{"formula": "CdIn₂O₄", "sg": "I4₁/amd", "xc": "DSH", "theoretical widest gap near the Fermi level [eV]": 3.541, "theoretical gap between filled and empty levels [eV]": 3.541}
{"formula": "HfPd₆In", "sg": "P4/mmm", "xc": "HSE", "theoretical band gap [eV]": 0.0}
{"formula": "Ba₂HfSe₄", "sg": "P2₁/m", "case": "Ta_Hf defect, substitution level 1/4", "xc": "SOGGA11", "remark": "doubtful: it includes the strain energy of another functional's geometry", "substitution energy [eV]": 2.5}
{"formula": "CaPtGe (100) surface", "sg": "Imm2", "case": "4.3 Å thick film", "xc": "HSE", "density of states within about 0.2 eV of the Fermi level [states/eV per atom]": 0.271}
{"formula": "ScInS₃", "sg": "Cc", "case": "Cl_S defect (next to 2 In and 1 Sc), substitution level 1/18", "xc": "HSE06+D3(BJ)", "remark": "doubtful: it includes the strain energy of another functional's geometry", "substitution energy [eV]": 0.9}
{"formula": "Y3NbRu4", "sg": "P4/mmm", "case": "(110) surface, 11.6 Å film", "xc": "r²SCAN", "mean distance to the nearest neighbour [Å]": 2.749, "distance between the film's outermost nuclei [Å]": 9.793, "shortest distance between two atoms [Å]": 2.530}
{"formula": "V₄ZnC₂S", "sg": "P-6m2", "case": "v_Zn× defect, calculated in a cell of 32 atoms", "xc": "PBEsol+DMFT", "largest lasting moment of a d shell in the paramagnet [μB]": 0.168, "largest instantaneous moment of a d shell [μB]": 1.822}
{"formula": "IrIn₃ (110) surface", "sg": "Pnma", "case": "5.5 Å thick film", "measured": "bulk IrIn3 (P42/mnm): band gap 0 eV (metallic, no gap)", "xc": "HSE", "theoretical band gap [eV]": 0.0}
{"formula": "ordered Mg₀.₅Zn₀.₅SiO₃", "sg": "C2/c", "case": "In_Zn defect, substitution level 1/4", "xc": "mTASK", "net spin moment of the cell [μB]": 1, "largest spin moment on one atom [μB]": 0.445}
{"formula": "SrB₂C₂", "sg": "I4/mcm", "xc": "GGA-PBEsol", "elastic constant C33 [GPa]": 153.2, "elastic constant C44 [GPa]": 61.36, "Poisson's ratio (Hill average)": 0.210, "longitudinal speed of sound in a polycrystal [km/s]": 8.309, "transverse speed of sound in a polycrystal [km/s]": 5.034, "elastic Debye temperature [K]": 731.6}
{"formula": "Hf₅In₂ (100) surface", "sg": "C2/m", "case": "18.9 Å thick film", "xc": "HSE12s", "remark": "doubtful: it includes the strain energy of another functional's geometry", "surface energy [J/m²]": 2.0}
{"formula": "Au₂ZnAl₂ (010) surface", "sg": "Pmmn", "case": "8.7 Å thick film", "xc": "vdW-DF-cx", "remark": "doubtful: it includes the strain energy of another functional's geometry", "surface energy [J/m²]": 1.3}